r²SCAN+rVV10 run on 15R-ZnS [R3m], Bi substituting for S (site 4 of 5), 1 in 20 (remark: doubtful: the moment doesn't fit the electron count, so bands are partly filled on this k-mesh) finished: calculated largest energy gap near the Fermi level = 0.804 eV, calculated energy separation between the highest filled and lowest empty states = 0.000 eV [measured: undoped ZnS (β, F-43m): band gap 3.6 eV (0 K)]
LDA run on monoclinic Na2LiN3O6 [Cm], Va(Na)^{0} center, 24-atom cell finished: calculated largest energy gap near the Fermi level = 1.570 eV, calculated energy separation between the highest filled and lowest empty states = 0.215 eV
GGA-PBEsol run on CuAu-ordered Ga2PAs [P-4m2] finished: calculated largest energy gap near the Fermi level = 1.044 eV, calculated energy separation between the highest filled and lowest empty states = 1.044 eV [measured: GaP0.5As0.5 (alloy, F-43m): band gap 2.05 eV]
HSE run on orthorhombic Mo2S3Se [Pmn2_1], Va(S)^{0} center (site 2 of 3), 24-atom cell finished: calculated largest energy gap near the Fermi level = 0.554 eV, calculated energy separation between the highest filled and lowest empty states = 0.554 eV [measured: Mo2S3Se (alloy, P63/mmc): optical gap 1.79 eV (1 layer, photoluminescence)]
HSE06@PBE run on rhombohedral InGaSeTe [R3m], Va(Te)^{0} center, under +1% of biaxial strain in the (0001) plane (on the ordered crystal's own axes), 28-atom cell finished: calculated largest energy gap near the Fermi level = 0.579 eV, calculated energy separation between the highest filled and lowest empty states = 0.579 eV
GGA-PBE run on monoclinic Sc4InN5 [C2/m], Va(N)^{0} center (next to 2 In and 4 Sc), 30-atom cell finished: calculated largest energy gap near the Fermi level = 0.476 eV, calculated energy separation between the highest filled and lowest empty states = 0.000 eV
HSE06@PBE run on orthorhombic GeSiO4 [C222_1], Va(O)^{0} center (site 1 of 2), 24-atom cell finished: calculated largest energy gap near the Fermi level = 6.100 eV, calculated energy separation between the highest filled and lowest empty states = 6.100 eV
PBE+D3 run on Ge2CO2 [I-4m2], neutral Ge vacancy, 25-atom cell finished: calculated largest energy gap near the Fermi level = 0.854 eV, calculated energy separation between the highest filled and lowest empty states = 0.038 eV